Ba2PbSnO6 in P4/mmm, +0.5% uniaxial strain along [110]
functional: DFT (PBEsol)
cell volume per atom: 15 Å3/atom

Ga in Cmce, +2.4% biaxial strain in the (100) plane
functional: DFT (PBEsol)
cell volume per atom: 20 Å3/atom
measured: unstrained Ga (Cmce): volume 19.59 Å³/atom (diffraction)

ordered Ge0.1875Si0.8125 in No. 8
functional: PET-OMAD-S (machine-learned potential)
cell volume per atom: 20 Å3/atom

AuAg2Bi2 in Cmce
functional: DFT (r2SCAN)
cell volume per atom: 24 Å3/atom

InAl2P3 in No. 44
functional: DFT (PBEsol)
cell volume per atom: 22 Å3/atom

ordered Cd2P3I0.5Cl0.5 in No. 5, (010) plane strained biaxially by +1.6%
functional: DFT (PBE)
cell volume per atom: 25 Å3/atom

t-zirconium dioxide
functional: r²SCAN+SOC
cell volume per atom: 11 Å3/atom
measured: volume 11.13 Å³/atom (diffraction)

ordered In0.6Al0.4As0.4Sb0.6 in No. 44
functional: PET-OMat-S (machine-learned potential)
cell volume per atom: 31 Å3/atom